Calculated properties

NiAgIn4 (P4/mmm)
functional: r²SCAN-L
formation energy: -0.09 eV per atom

BaPtAl2 (R-3m)
functional: AM05
formation energy: -0.66 eV per atom

MoCu6Zn (P4/mmm)
functional: MACE-MPA-0 (machine-learned potential)
formation energy: 0.17 eV per atom

MgTiO3 (Cmcm)
functional: MACE-MPA-0 (machine-learned potential)
formation energy: -2.96 eV per atom
lab value: MgTiO3 (R-3): formation enthalpy -1570 kJ/mol (298 K, Kubaschewski's thermochemical tables)

CuPbAsO4 (P-1)
functional: rev-vdW-DF2
remark: doubtful: it includes the strain energy of another functional's geometry
formation energy: -1.22 eV per atom

MnCo4Ga3 (R-3m)
functional: DFT (PBEsol)
formation energy: -0.28 eV per atom

V2Fe (Cmcm)
functional: OFR2
remark: doubtful: it includes the strain energy of another functional's geometry
formation energy: -0.14 eV per atom

Sr2CuAgF8 (Fmmm)
functional: HSE06 hybrid DFT
formation energy: -2.82 eV per atom

Ga3Al2N2P3 (R3m)
functional: DFT (PBEsol)
formation energy: -0.33 eV per atom

ordered In0.25Ga0.5Al0.25Sb (C2/m)
functional: DFT-LDA
remark: doubtful: it includes the strain energy of another functional's geometry
formation energy: 0.05 eV per atom

TiNbCo4Al2 (Pmm2)
functional: LAK
remark: doubtful: it includes the strain energy of another functional's geometry
formation energy: 0.01 eV per atom

ordered Sr0.5Ca0.5AuP (P-3m1)
functional: DFT (PBEsol)
formation energy: -0.94 eV per atom

Ca2AlNO2 (Cmc21)
functional: r2SCAN meta-GGA
formation energy: -2.49 eV per atom

Sc2TiAlO (P4/mmm)
functional: HSE06 hybrid DFT
formation energy: -1.37 eV per atom

Sr2HfS4 (I4/mmm)
functional: DFT-LDA
formation energy: -1.98 eV per atom

Y4N3 (I4/mmm)
functional: r2SCAN meta-GGA
formation energy: -1.63 eV per atom

ScIn2Al (P4/mmm)
functional: vdW-DF2
formation energy: -0.15 eV per atom

VIrGe (F-43m)
functional: RPA@r²SCAN
formation energy: -0.47 eV per atom

Rb2Na2HgAs2 (R-3m)
functional: HSE06 hybrid DFT
formation energy: -0.43 eV per atom

LaSeO3F (P21/m)
functional: HSE06 hybrid DFT
formation energy: -2.47 eV per atom

YSc3S4 (Pm-3m)
functional: revTPSS
formation energy: -2.00 eV per atom

K3AuI2 (I4/mmm)
functional: r2SCAN meta-GGA
formation energy: -1.29 eV per atom

InSbTe4 (C2/m)
functional: HSE06 hybrid DFT
remark: doubtful: it includes the strain energy of another functional's geometry
formation energy: -0.09 eV per atom

Ta2Ni (I4/mmm)
functional: PET-OMat-S (machine-learned potential)
formation energy: -0.11 eV per atom

BeCdSe2 (I-42d)
functional: r2SCAN meta-GGA
formation energy: -0.82 eV per atom

AlFeB2O6 (R-3)
functional: HSE06 hybrid DFT
remark: not the ground state
formation energy: -2.47 eV per atom

YRhCuSi2 (I-4m2)
functional: PET-OMAD-S (machine-learned potential)
formation energy: -0.88 eV per atom

SrCa3Ga2 (P4mm)
functional: r²SCAN+SOC
formation energy: -0.34 eV per atom

Sn6SiS2O6 (R3m)
functional: r²SCAN+rVV10
formation energy: -1.40 eV per atom

ordered LaAlTe0.5Se1.5 (Pm)
functional: optPBE-vdW
formation energy: -1.36 eV per atom

Ga7N3As4 (R3)
functional: PET-OMat-S (machine-learned potential)
formation energy: -0.22 eV per atom

MoNi6Zn (P4/mmm)
functional: DFT (PBEsol)
formation energy: -0.16 eV per atom